Crystal & Symmetry & Case & Functional & Remark & Highest zone-center phonon [cm-1] & measured \\
\hline
TaW2Mo & P2/m, monoclinic & - & EAM (force field) & without LO-TO splitting & 243 & - \\
B2 YZn & Pm-3m, cubic & under biaxial strain of +2% in the (111) plane, other dimensions fixed & PBEsol & without LO-TO splitting & 146 & - \\
InGaSe2 & P4/mmm & - & PET-MAD-S 1.6 (machine-learned potential) & without LO-TO splitting & 157 & - \\
Ba2Zr2Ge3O12 & R-3, rhombohedral & - & PET-OMat-S (machine-learned potential) & without LO-TO splitting & 672 & - \\
PtFe & Pm-3m & - & PBE & not the ground state; without LO-TO splitting & 160 & - \\
B2 AlPd & Pm-3m & +1.6% uniaxial strain along [110] & revPBE & without LO-TO splitting & 228 & - \\
NaLaAsI & P4/mmm & - & PBE & without LO-TO splitting & 175 & - \\
HfSn3S8 & I-42m, tetragonal & - & PET-OMat-S (machine-learned potential) & without LO-TO splitting & 368 & - \\
HfSiC2 & R3m, rhombohedral & - & PBEsol & without LO-TO splitting & 776 & - \\
InAlSb2 & R3m, rhombohedral & -3% [0001] uniaxial strain, lateral dimensions fixed & SevenNet-0+D3(BJ) (machine-learned potential) & without LO-TO splitting & 302 & - \\
cinnabar (mercury(II) sulfide) & - & (0001) in-plane biaxial strain of -3% & PET-OMat-S+D3(BJ) (machine-learned potential) & without LO-TO splitting & 316 & unstrained HgS (cinnabar, P3121): highest zone-centre phonon 347.6 cm⁻¹ (powder, Raman spectroscopy) \\
nickelous bromide & R-3m, rhombohedral & - & PBE+D3(BJ) & without LO-TO splitting & 204 & - \\
WMoS2Se2 & - & freestanding sheet, +0.8% uniaxial strain along the shortest lattice vector & GFN1-xTB (tight binding) & without LO-TO splitting & 395 & - \\
MgHgS2 & R3m, rhombohedral & (0001) in-plane biaxial strain of +1.5% & PET-MAD-S 1.6 (machine-learned potential) & without LO-TO splitting & 329 & - \\
SrAlGe & P-6m2, hexagonal & at the lattice parameters of BaAlGe & r2SCAN & without LO-TO splitting & 340 & - \\
Si2GeSn & Pm, monoclinic & under biaxial strain of +4.5% in the (010) plane, other dimensions fixed & GFN1-xTB (tight binding) & without LO-TO splitting & 417 & - \\